Calculated properties

rVV10 run on PbCl₄ (I4̄2m) (remark: without LO-TO splitting) finished: maximum zone-center phonon frequency (no LO-TO splitting) = 304 cm⁻¹
DFT-PBEsol run on Ta2Nb2Pt (Cm), +3.6% uniaxial strain along [010] (remark: without LO-TO splitting) finished: maximum zone-center phonon frequency (no LO-TO splitting) = 239 cm⁻¹
DFT-r2SCAN run on Cs₃CuF₆ (P1̄), pressure: 4 GPa (remark: without LO-TO splitting) finished: maximum zone-center phonon frequency (no LO-TO splitting) = 532 cm⁻¹
DFT-PBEsol run on ZrTiPbO₂ (Cmcm) (remark: without LO-TO splitting) finished: maximum zone-center phonon frequency (no LO-TO splitting) = 570 cm⁻¹
DFT-r2SCAN run on Cd₂Zn₃Se₄Te (R3m) (remark: without LO-TO splitting) finished: maximum zone-center phonon frequency (no LO-TO splitting) = 233 cm⁻¹
DFT (LDA) run on B8 BaO (remark: without LO-TO splitting) finished: maximum zone-center phonon frequency (no LO-TO splitting) = 438 cm⁻¹; vs experimental value: BaO (Fm-3m): highest zone-centre phonon 146 cm⁻¹ (infrared TO mode)
DFT-HSE06 run on ScIrGa (P-6m2) (remark: without LO-TO splitting) finished: maximum zone-center phonon frequency (no LO-TO splitting) = 254 cm⁻¹
DFT-r2SCAN run on 10H-SiC (P3m1), +0.5% biaxial strain in the (10-10) plane (remark: without LO-TO splitting) finished: maximum zone-center phonon frequency (no LO-TO splitting) = 954 cm⁻¹; vs experimental value: unstrained SiC (3-layer polytype, F-43m): highest zone-centre phonon 795 cm⁻¹ (Raman)
DFT-r2SCAN run on Na₄ZnAs₂ (R3̄m), (0001) plane strained biaxially by -0.8% (remark: without LO-TO splitting) finished: maximum zone-center phonon frequency (no LO-TO splitting) = 337 cm⁻¹
DFT-PBEsol run on Sr₂LaAl₉ (R3̄m) (remark: without LO-TO splitting) finished: maximum zone-center phonon frequency (no LO-TO splitting) = 356 cm⁻¹
DFT-r2SCAN run on CuAu-ordered CuInS₂ (remark: without LO-TO splitting) finished: maximum zone-center phonon frequency (no LO-TO splitting) = 306 cm⁻¹; vs experimental value: CuInS2 (I-42d): highest zone-centre phonon 328 cm⁻¹ (infrared spectroscopy)
DFT-PBEsol run on LaAgZnAl₂ (I4̄m2) (remark: without LO-TO splitting) finished: maximum zone-center phonon frequency (no LO-TO splitting) = 352 cm⁻¹